First-principles data

crystal, space group, case, observed, theory, remark, result
GaAl3AsSb3, P3m1, "(11-20) surface plane, 4.3-Å-thick slab", -, HSE06, -, electron affinity (EA) 3.57 eV
Hf3ZrO8, Amm2, "neutral vacancy on the oxygen sublattice (V_O) (site 4 of 6), 24-atom host supercell", -, HSE06, -, theoretical largest Eg near the Fermi energy 3.387 eV; theoretical occupied-unoccupied gap 2.320 eV
Sn2CdTeS2, Cmcm, -, -, PBEsol, -, volume per atom 25.4 A^3/atom
Sc3VRu4, P4/mmm, "(110) surface, 6.6 Å film", -, PBEsol, -, E_vac − EF 4.34 eV
Hf2MoO6, P-1, "vanadium-for-molybdenum substitution, substitution level 1/4", -, HSE06, doubtful, theoretical largest Eg near the Fermi energy 1.066 eV
TiAu4Zn3, P4/mmm, -, -, HSE06, -, electronic DOS in a window of about ±0.4 eV centered on the Fermi energy 0.391 states/eV per atom
Ba2Hf2ZrO8, C2/m, -, -, MACE-MPA-0 (machine-learned potential), -, K0 99 GPa
ScNi2Cu4, I4/mmm, -, -, PBEsol, -, volume per atom 12.4 A^3/atom
Cr3Ge, Pm-3n, "Pb substituting for Cr, 1 in 24", -, LDA, doubtful: it includes the strain energy of another functional's geometry, ΔE_sub 5.23 eV
Sc6O5, C2/m, "(010) surface plane, 4.7-Å-thick slab", -, mTASK, -, electronic DOS in a window of about ±0.2 eV centered on the Fermi energy 0.491 states/eV per atom
RbCd4P2As, R-3m, "neutral P vacancy, 32-atom cell", -, r²SCAN, -, theoretical largest Eg near the Fermi energy 0.407 eV; theoretical occupied-unoccupied gap 0.000 eV
Ag2CdGeSe2Te2, Fmm2, "(110) surface plane, 15.3-Å-thick slab", -, HSE06, -, electron affinity (EA) 4.04 eV
Pd5Au, Cmmm, "(100) surface plane, 7.8-Å-thick slab", -, r2SCAN+SOC, doubtful: it includes the strain energy of another functional's geometry, specific surface energy 1.68 J m-2
Ta2NbAsP2, -, "(010)-oriented film, t_film ≈ 15 Å, surface ∥ parent {10-10}_hex, W replacing the outermost Ta", -, r²SCAN, -, electronic DOS in a window of about ±0.2 eV centered on the Fermi energy 0.473 states/eV per atom
La2Au4Ga3Sb, P-4m2, "Sn substituting for Sb, 1 in 4", -, r2SCAN+D3(BJ), -, ΔE_sub -0.21 eV
SnGe4STe2Se2, Pm, -, -, PET-OMat-S (machine-learned potential), -, elastic Debye temperature θD 180.8 K
Na5BrI4, I4/mmm, "(100) surface plane, 9.0-Å-thick slab", -, HSE06, -, mean nearest-neighbour distance 3.048 Å; slab thickness d between the centres of the outermost atoms 7.178 Å; shortest interatomic contact 2.892 Å
4H-tin(IV) sulfide, -, "lutetium-for-tin substitution (Lu_Sn), substitution level 1/8", "undoped SnS2 (4-layer polytype, P63mc): band gap 2.22 eV (optical absorption)", r2SCAN+D3(BJ), -, theoretical largest Eg near the Fermi energy 1.107 eV; theoretical occupied-unoccupied gap 0.000 eV
RhNi2Al4, C2/m, -, -, r²SCAN, -, lattice parameter a 7.055 Å; unit cell dimension b 4.073 Å; lattice constant c 6.960 Å; mass per unit volume 5.790 g/cc; mean nearest-neighbour distance 2.437 Å; average distance between Rh and its 14 nearest neighbours 2.665 Å
Sn2Ge3SSe4, Cm, -, -, HSE06, -, theoretical largest Eg near the Fermi energy 0.233 eV; theoretical occupied-unoccupied gap 0.233 eV
MgBeHg4S6, Cm, -, -, r²SCAN, -, mass per unit volume 6.172 g/cc; mean nearest-neighbour distance 2.345 Å; lattice parameter a 6.962 Å; unit cell dimension b 12.03 Å; lattice constant c 6.603 Å; conventional unit-cell parameter β 90.17 °
Zr2Ti3Ir, R-3m, "vanadium-for-titanium substitution, substitution level 1/12", -, HSE06, -, ΔE_sub 0.13 eV
La3Ag2Al7, R-3m, "copper-for-silver substitution (Cu_Ag), substitution level 1/8", -, r²SCAN, -, ΔE_sub 0.00 eV
Ta7Mo, P4/mmm, "Re substituting for Mo, 1 in 4", -, PBEsol, -, ΔE_sub -0.57 eV
In8MgSe7, Cm, near configuration, -, r2SCAN+rVV10, doubtful, binding energy Eb of the defect pair (negative for attraction) -1.272 eV
BeSiSb2, I-42d, "(110) surface, 10.2 Å film", -, LAK, -, VBM depth below vacuum 4.90 eV
La3Ir2PtSn3, P31m, "In substituting for Sn, 1 in 9", -, HSE06, -, electronic DOS in a window of about ±0.4 eV centered on the Fermi energy 0.418 states/eV per atom
MoIr3, P63/mmc, "copper-for-iridium substitution (Cu_Ir), substitution level 1/18", -, HSE06, doubtful: it includes the strain energy of another functional's geometry, ΔE_sub 1.20 eV
Ta4CN3, P-6m2, "oxygen-for-nitrogen substitution (O_N) (site 1 of 2), substitution level 1/12", -, r²SCAN, -, ΔE_sub -1.62 eV
CoIn2, -, "(101)-oriented film, ~8 Å thick, outermost Co replaced by Ir", -, HSE06, "doubtful: the cells may be in different spin or electronic states, so their differences needn't come from the stated change", electronic DOS in a window of about ±0.2 eV centered on the Fermi energy 0.280 states/eV per atom
NiAgCu4Al2, R3m, "(11-20) surface plane, 6.2-Å-thick slab", -, r2SCAN+rVV10, -, electronic DOS in a window of about ±0.2 eV centered on the Fermi energy 0.394 states/eV per atom
La2Pt3InGa4, C222, "Sn substituting for Ga (site 1 of 3), 1 in 12", -, HSE06, -, electronic DOS in a window of about ±0.4 eV centered on the Fermi energy 0.424 states/eV per atom